Simulation summary

With HSE06@PBE, we obtain for SnZnS2 (R3m) (-2.4% biaxial strain in the (0001) plane) a computed band gap of 1.66 eV.
With PW91, we obtain for HfZr2N3 (I4/mmm) (remark: doubtful: it includes the strain energy of another functional's geometry) a formation energy of -1.80 eV/atom.
With DFT (PBE), we obtain for K4HgP2 (R-3m) a volume of 36.7 Å³/atom. Experimentally, it has a volume of 35.78 Å³/atom (diffraction).
Calculations on WMoO6 (P4/mmm) with vdW-DF-cx yield a volume of 13.9 Å³/atom.
With hybrid DFT (HSE06), we obtain for delafossite LaCuO2 (R-3m) a computed smallest direct gap of 4.147 eV.
Calculations on K2Mn3O4 (C2/c) with PBE+U yield a magnetic moment of 0.00 μB/atom.
Calculations on SnCdTe2 (P4/mmm) with PBEsol+D3(BJ) yield a lowest optical phonon at the zone centre (negative if imaginary) of 30.65 cm⁻¹.
Calculations on hcp technetium (P63/mmc) (at 5 GPa) with DFT (PBE) yield a volume of 14.2 Å³/atom. When Tc (P63/mmc) at ambient pressure is measured, the volume is 14.30 Å³/atom (diffraction).
With DFT (PBE), we obtain for GaScSi2O7 (C2) (remark: doubtful) a hole mass (harmonic mean over directions) of 2.236 m_e.
With PBE+D3(BJ), we obtain for La2Ag3Cu3Al4 (Amm2) (remark: doubtful: it includes the strain energy of another functional's geometry) a formation energy of -0.31 eV/atom.
Calculations on ScGe2SbSe5 (P3m1) with DFT (LDA) yield a formation energy of -0.64 eV/atom.
Calculations on TiAl (P-6m2) with MEAM (force field) yield a volume of 16.8 Å³/atom.